formula, symmetry, case, experiment, theory, atomic volume [Å^3/atom]
Sc2SrSi2, "P4mm, #99", -, -, PET-OMAD-S+D3(BJ) (machine-learned potential), 29
AuCuIn8, C222, -, -, MACE-MPA-0 (machine-learned potential), 25
Nb3Te4, "P63/m, #176", -, volume 25.69 Å³/atom (diffraction), DFT-PBE, 26
K4ZnP2, R-3m, +0.5% biaxial strain in the (0001) plane, unstrained K4ZnP2 (R-3m): volume 34.53 Å³/atom (diffraction), DFT-PBE, 34
NbTaAg2O6, "C2/c, #15", -, -, DFT-PBE, 15
VRbKF6, "F-43m, #216", -, -, PBE+U, 22
Pb3Se2Te, P-3m1, -, -, GFN1-xTB (tight binding), 27
NiCo3Si8, "I4/mmm, #139", -1% biaxial strain in the (001) plane, -, DFT-PBE, 13